Simulation summary

PBEsol gives PbSi3C3Sn (space group Pm) (+1% (001) biaxial strain) a lowest optical phonon frequency at Γ (imaginary shown as negative) of 67.27 cm^-1.
PBEsol gives MgCdSe2 (space group Pmn2_1) a volume of 25 Å³/atom.
HSE06 gives ZrNbAlC (space group P-6m2) a near-Fermi-level density of states (DOS, window half-width ≈ 0.2 eV) of 0.282 states/eV per atom.
MACE-MPA-0 (machine-learned potential) gives BaPd2Sn2 (space group C2/m) (under uniaxial strain of +2.4% in the [100] direction, other dimensions fixed) a lowest optical phonon frequency at Γ (imaginary shown as negative) of 54.10 cm^-1.
PBEsol gives VSeTe (space group C2/m) a lowest optical phonon frequency at Γ (imaginary shown as negative) of 81.03 cm^-1.
In the lab, TiTe2 (P-3m1) shows a band gap of 0 eV (metallic, no gap). r²SCAN+rVV10 gives TiTe2 (space group P63/mmc) a theoretical E_g of 0.0 eV.
r²SCAN predicts that TiS (space group Pnma) (lattice fixed to that of TiSe) has a near-Fermi-level density of states (DOS, window half-width ≈ 0.4 eV) of 0.584 states/eV per atom and a max. Γ phonon freq. (computed cell) of 328.2 cm^-1.
r²SCAN gives NiAlGa (space group Amm2) (lattice fixed to that of NiZnGa) (remark: without LO-TO splitting) a maximum zone-center phonon frequency (no LO-TO splitting) of 396 cm^-1.
LAK gives zinc-blende CdS (space group F-43m) (+1% uniaxial strain along [001], other dimensions held) an E(ε) − E(0) of 0.343 meV atom⁻¹ and a longitudinal stress in uniaxial tension (+) or compression (−) of 0.686 GPa.
HSE06 predicts that V3CoIr2 (space group C2/m) (remark: doubtful: the cell and its end members may not have kept one structure) has an energy of mixing ΔE_mix (reference states: VIr and VCo, both in space group P4/mmm) of -13.88 meV atom⁻¹.
Experimentally, In2Se (phase not stated) has a density of 6.17 g/cm³. r²SCAN gives In2Se (space group P-3m1) a cell length a of 4.135 Å, a unit-cell edge length c of 5.550 Å, a mass per unit volume of 6.234 g/cm3 and an avg. NN distance r_NN of 2.946 Å.
r²SCAN gives La6Cu2SiGeSe14 (space group P3) (uniaxial [1-100] strain of -3.6%) a lowest optical phonon frequency at Γ (imaginary shown as negative) of 39.26 cm^-1.
r²SCAN gives BaBi2ZrO6 (space group R-3) a lowest optical phonon frequency at Γ (imaginary shown as negative) of 56.34 cm^-1, an average high-frequency dielectric constant of 4.628, a direction-averaged n(0) of 2.151 and a double refraction (n_e − n_o) of -0.030.
r²SCAN predicts that TiNiGe (space group Pnma) (+1.5% (001) biaxial strain) has a lowest optical phonon frequency at Γ (imaginary shown as negative) of 105.2 cm^-1.
PBEsol+D3(BJ) gives Rb2PBr5 (space group I4mm) a volume of 32 Å³/atom.
rSCAN gives NiAu3In8 (space group Pm-3m) a theoretical E_g of 0.0 eV.